Crystal; Symmetry; Theory; Remark; Result; experimental value
Cs2ThTeO6; P-3m1; r²SCAN; -; net spin moment 0.00 μB/atom; -
MgWRh6; Fm-3m; r²SCAN; -; bulk modulus B_0 256 GPa; -
LaHgAsO; P4/nmm; PBE; -; formation energy -1.64 eV/atom; -
(PI3)(P3I5)(NH3)2; P1; HSE06; -; computed band gap 2.03 eV; -
BaSrWO5; P21/m; r²SCAN; -; "shear elastic modulus 22.9 GPa; E 59 GPa"; -
MgFeO3; R3; r²SCAN; -; "crystallographic density D_x 4.36 g/cm^3; cohesive energy per atom 5.01 eV/atom"; -
Cs3Cu4O8; P-1; r²SCAN; -; net spin moment 0.07 μB/atom; -
Al17Mo4S32; P-4m2; r²SCAN; the magnetic order is undecided; net spin moment 0.02 μB/atom; -
dinickel silicide; Pnma; r²SCAN; -; charge-current spin polarization P_j (majority spin positive) 0.0 %; -
ScCrTe3; Fddd; r²SCAN; -; formation energy -0.92 eV/atom; -
sodium hydroxide; P212121; PBE; -; cell volume per atom 11.8 Å^3/atom; NaOH (P21/m): volume 10.98 Å³/atom (diffraction)
Sr3Ge4O7Se4; Cm; r²SCAN; -; cell volume per atom 21.8 Å^3/atom; -